DFT results

Q: What does r2SCAN give for GaAl5P3As3 in P3m1, no. 156 (ε_biax = +2% in the (0001) plane, all other strains zero)?
A: The total (electronic + ionic) dielectric constant is 11.

Q: What does PBE+D3(BJ) give for ordered AgGa0.5Al0.5O2 in C2/m, no. 12 (under 10 GPa)?
A: The electron effective mass is 0.27 m_0.

Task: estimate the PBE result for In4Ga2PAs5 in C2, no. 5 (-0.75% isotropic strain within the (001) plane).
Answer: V/N 27 Å³ per atom

Task: estimate the BLYP result for Pt3Ni5Ge3Si5 in Pm, no. 6.
Answer: density of states within about 0.4 eV of the Fermi energy 0.301 states/eV per atom

Task: estimate the PBE+D2 result for CdZrCSe in P3m1, no. 156 (-2% strain applied along the [0001] axis).
Answer: strain energy Es 2.179 meV/atom and uniaxial stress (tension positive) -1.588 GPa

Task: estimate the PBE result for K2NaCl3 in I4/mmm, no. 139 (-2% isotropic strain within the (001) plane).
Answer: V/N 28 Å³ per atom

Task: estimate the SevenNet-0 (machine-learned potential) result for Mg4CuO5 in I4/mmm, no. 139.
Answer: formation enthalpy -2.3 eV/atom

Task: estimate the PBE+D3(BJ) result for AlB2N2P in Cm, no. 8 (remark: doubtful).
Answer: harmonic average of the effective mass of holes over crystal directions 0.515 m_0

Task: estimate the r2SCAN+SOC result for TaZn2 in Fd-3m (+1% uniaxial strain along [111]).
Answer: total DOS at the Fermi energy 0.389 states/eV per atom, strain energy Es 1.173 meV/atom and uniaxial stress (tension positive) 2.536 GPa

Q: What does PBEsol give for GeSi3C4 in P3m1?
A: The lowest zone-centre optic mode frequency (negative when imaginary) is 145.2 cm^-1.

Task: estimate the r2SCAN result for ZrVO4 in Pmc21 (spins ferromagnetic).
Answer: V/N 18 Å³ per atom

Task: estimate the PBE result for MoSb in P-6m2, no. 187.
Answer: density of states within about 0.2 eV of the Fermi energy 0.496 states/eV per atom, mean magnitude of the group velocity on the Fermi surface 5.114 10⁵ m/s, G_Hill 73.43 GPa, VRH Young's modulus 187.7 GPa, elastic constant C11 186.4 GPa and elastic constant C12 84.40 GPa

Task: estimate the PBEsol result for Ca2BiNbO6 in I4/m, no. 87.
Answer: V/N 14 Å³ per atom

Task: estimate the PET-OMat-S (machine-learned potential) result for ordered In0.5Al0.5N in P-6m2, no. 187 (keeping the GaAlN2 lattice).
Answer: lowest zone-centre optic mode frequency (negative when imaginary) -383.1 cm^-1

Task: estimate the PBE result for IrPt3Si4 in Pm, no. 6.
Answer: formation enthalpy -0.7 eV/atom

Task: estimate the PET-OMat-S (machine-learned potential) result for ScAlO3 in C2/m.
Answer: V/N 11 Å³ per atom
When ScAlO3 (Pnma) is measured, the volume is 9.30 Å³/atom (diffraction).